Computed values

Q: What does r²SCAN+rVV10 give for Pb3ZrTiRuO9 (Amm2) (-1.2% isotropic strain within the (100) plane)?
A: The V/N is 13 Å³/atom.

Q: What does r²SCAN+D3(BJ) give for Pt3TiTeSe7 (Cm) (-0.8% isotropic strain within the (001) plane)?
A: The V/N is 22 Å³/atom.

Task: estimate the PET-OMAD-S (machine-learned potential) result for NbRhAl5 (P4/mmm).
Answer: V/N 16 Å³/atom

Q: What does r2SCAN meta-GGA give for VNi2Pb (P2_1/m)?
A: The V/N is 15 Å³/atom.

Q: What does HSE06 hybrid DFT give for SrMg2P2O8 (R3m)?
A: The V/N is 11 Å³/atom.

Task: estimate the TPSS result for MgTe (Fm-3m) (+1% uniaxial strain along [001]).
Answer: V/N 27 Å³/atom
Measurements on unstrained MgTe (P63mc) find a volume of 32.42 Å³/atom (diffraction).

Task: estimate the PET-OMAD-S (machine-learned potential) result for TiVN2 (R-3m).
Answer: V/N 9 Å³/atom

Task: estimate the DFT (PBEsol) result for GeC (P3m1).
Answer: V/N 12 Å³/atom